| formula | space group | system | method | remark | result | expt. |
|---|---|---|---|---|---|---|
| Pt3HgO6 | Cmmm, orthorhombic | - | HLE17 | doubtful: the gap is so narrow that the bands may be inverted | conduction-band effective mass 5.31 m₀ | - |
| SrGaN | P4/nmm, tetragonal | uniaxial [100] strain of -2% | MACE-MPA-0 (machine-learned potential) | - | min. optical phonon freq. at Γ (imag. as negative) 62.56 1/cm | - |
| Co3NiSi4 | R3 | - | PBEsol+DMFT | - | calculated band gap 0.00 eV | - |
| Sc2GeSe4 | C2/m, monoclinic | - | PET-MAD-S 1.6 (machine-learned potential) | - | min. optical phonon freq. at Γ (imag. as negative) 43.91 1/cm | - |
| NaLi3Sr2Te4 | Cm, monoclinic | - | PBEsol | - | shear sound speed (polycrystalline) 2.026 km/s; elastic Debye temperature θ_D 217.4 K | - |
| K2CdSiSe4 | I-42m, tetragonal | - | HSEsol | - | calculated E_g^dir 2.415 eV; hole effective mass (harmonic mean over directions) 1.144 m₀ | - |
| InSbS3 | C2/m | -0.5% biaxial strain in the (100) plane | rVV10 | - | ΔE vs. the undeformed cell 0.375 meV/atom; mean in-plane stress (negative in compression) -0.478 GPa | - |
| Ca2SnF8 | C2/m, monoclinic | - | r2SCAN | - | atomic volume 13.8 Å3/atom | - |
| RhNiCuAl3 | P4mm, tetragonal | - | r2SCAN | - | atomic volume 12.6 Å3/atom | - |
| zincblende HgS | - | - | HISS | - | calculated band gap 0.78 eV | HgS (F-43m): optical gap 0.54 eV (film, absorption edge from transmission and reflection) |
| ZrTe2Se | P21/m | - | rVV10 | - | bulk modulus 38 GPa | - |
| Ca2SCl2 | P-3m1 | - | rVV10 | - | Voigt–Reuss–Hill shear modulus 16.32 GPa; isotropic Young's modulus in the Voigt–Reuss–Hill (VRH) scheme 41.26 GPa; elastic stiffness constant C11 69.42 GPa; elastic stiffness constant C12 21.61 GPa; elastic stiffness constant C13 18.01 GPa | - |